{"compound": "ZrVWC2(11-20) surface", "space_group": "R3m, #160", "system": "slab thickness = 6.2 Å", "method": "DFT (PBEsol)", "theoretical electronic band gap [eV]": 0.00}
{"compound": "ScAlO3", "space_group": "R3c", "method": "DFT (PBEsol)", "theoretical electronic band gap [eV]": 4.75}
{"compound": "VAl(110) surface", "space_group": "P4/mmm, #123", "system": "slab thickness = 11.3 Å", "method": "DFT (PBE)", "theoretical electronic band gap [eV]": 0.00}
{"compound": "Hf2SnS6", "space_group": "C2/m", "system": "sheet, 1 layer", "method": "DFT (PBEsol)", "theoretical electronic band gap [eV]": 1.04}
{"compound": "MgZnGe2O6", "space_group": "C2/c", "method": "HSE06@PBE", "theoretical electronic band gap [eV]": 4.28}
{"compound": "ordered InTe0.5S0.5", "space_group": "Pmn2_1, #31", "method": "hybrid DFT (HSE06)", "remark": "doubtful: the k-points may have missed a band edge, or a crossing of bands", "theoretical electronic band gap [eV]": 0.97}
{"compound": "Al5NP4", "space_group": "Imm2, #44", "method": "HSE06@PBE", "theoretical electronic band gap [eV]": 1.32}
{"compound": "rocksalt CsF(110) surface", "space_group": "Fm-3m, #225", "system": "slab thickness = 12.8 Å", "method": "hybrid DFT (HSE06)", "theoretical electronic band gap [eV]": 5.69, "lab value": "bulk CsF (Fm-3m): band gap = 10.0 eV"}
{"compound": "ordered Al0.25In0.75", "space_group": "Pm-3m, #221", "method": "DFT (r2SCAN)", "theoretical electronic band gap [eV]": 0.00}
{"compound": "h-MgO(10-10) surface", "system": "slab thickness = 12.1 Å", "method": "HSE06@PBE", "theoretical electronic band gap [eV]": 4.66, "lab value": "bulk MgO (Fm-3m): band gap = 7.8 eV"}
{"compound": "Ge2Bi3SbTe8", "space_group": "Pm, #6", "method": "rev-vdW-DF2", "theoretical electronic band gap [eV]": 0.44}
{"compound": "w-BN", "method": "DFT-LDA", "theoretical electronic band gap [eV]": 5.03, "lab value": "BN (hexagonal, P63/mmc): band gap = 6.4 eV (approximate)"}
{"compound": "ordered W0.5Mo0.5O3", "space_group": "Pmc2_1, #26", "system": "freestanding sheet, 2 layers thick", "method": "HSE06@PBE", "theoretical electronic band gap [eV]": 2.33}
{"compound": "LiBiHfTiO6", "space_group": "R3, #146", "method": "GW (G0W0 from PBE)", "theoretical electronic band gap [eV]": 3.98}
{"compound": "HfSnSi2O8", "space_group": "Immm, #71", "method": "HSE06@PBE", "theoretical electronic band gap [eV]": 4.45}
{"compound": "wurtzite GaAs(11-20) surface", "system": "slab thickness = 6.0 Å", "method": "vdW-DF-C09", "theoretical electronic band gap [eV]": 0.86, "lab value": "bulk GaAs (phase not stated): band gap = 1.43 eV (E0 gap)"}
{"compound": "Al2B2Sb3P", "space_group": "Fmm2", "method": "DFT-LDA", "remark": "doubtful: so small a gap may close between the k-points", "theoretical electronic band gap [eV]": 0.03}
{"compound": "1T-SnSe2", "space_group": "P-3m1", "system": "sheet, 1 layer", "method": "PBE0@PBE", "theoretical electronic band gap [eV]": 2.08, "lab value": "bulk SnSe2 (CdI2 type (C6), P-3m1): band gap = 1.0 eV (indirect)"}
{"compound": "In3Se2S", "space_group": "Cm, #8", "method": "PBE+D3(BJ)", "theoretical electronic band gap [eV]": 0.49}
{"compound": "InS", "space_group": "P6_3/mmc, #194", "method": "HSE06@PBE", "theoretical electronic band gap [eV]": 1.49, "lab value": "InS (Pnnm): band gap = 1.9 eV (single crystal, 300 K, optical measurements)"}
{"compound": "AlCl3", "space_group": "C2/m", "system": "sheet, 3 layers", "method": "hybrid DFT (HSE06)", "theoretical electronic band gap [eV]": 6.69}
{"compound": "HfTa4C5(100) surface", "space_group": "C2/m, #12", "system": "slab thickness = 13.7 Å", "method": "DFT (r2SCAN)", "theoretical electronic band gap [eV]": 0.00}
{"compound": "Pb3SeTe2(10-10) surface", "space_group": "P-3m1, #164", "system": "slab thickness = 15.8 Å", "method": "DFT-LDA", "theoretical electronic band gap [eV]": 0.55}
{"compound": "TaNbN", "space_group": "P3m1, #156", "method": "DFT (PBE)", "theoretical electronic band gap [eV]": 0.00}
{"compound": "GeS2", "space_group": "P4_2/nmc, #137", "method": "HSE06@PBE", "theoretical electronic band gap [eV]": 2.11, "lab value": "GeS2 (phase not stated): band gap = 3.4 eV"}
{"compound": "GaAlO3(0001) surface", "space_group": "R-3, #148", "system": "slab thickness = 4.4 Å", "method": "DFT (PBE)", "theoretical electronic band gap [eV]": 2.95, "lab value": "GaAlO3 (alloy, R-3c): band gap = 6.45 eV (film, XPS energy-loss onset)"}
{"compound": "3C-GaP(110) surface", "system": "slab thickness = 3.9 Å", "method": "DFT-LDA", "theoretical electronic band gap [eV]": 1.72, "lab value": "bulk GaP (cubic, F-43m): band gap = 2.26 eV (300 K)"}
{"compound": "Na3AgF4", "space_group": "Pm-3m", "method": "PBE+D3(BJ)", "theoretical electronic band gap [eV]": 1.13}
{"compound": "In2GaAlS6", "space_group": "R3", "method": "LAK", "theoretical electronic band gap [eV]": 1.76}
{"compound": "SrCaPBr", "space_group": "P4/mmm, #123", "method": "hybrid DFT (HSE06)", "theoretical electronic band gap [eV]": 0.53}
{"compound": "PtSTe", "system": "sheet", "method": "HSE06@PBE", "theoretical electronic band gap [eV]": 1.43}
{"compound": "ordered Y3Ta0.5Nb0.5O7", "space_group": "C2/m, #12", "method": "PBEsol0", "theoretical electronic band gap [eV]": 5.24}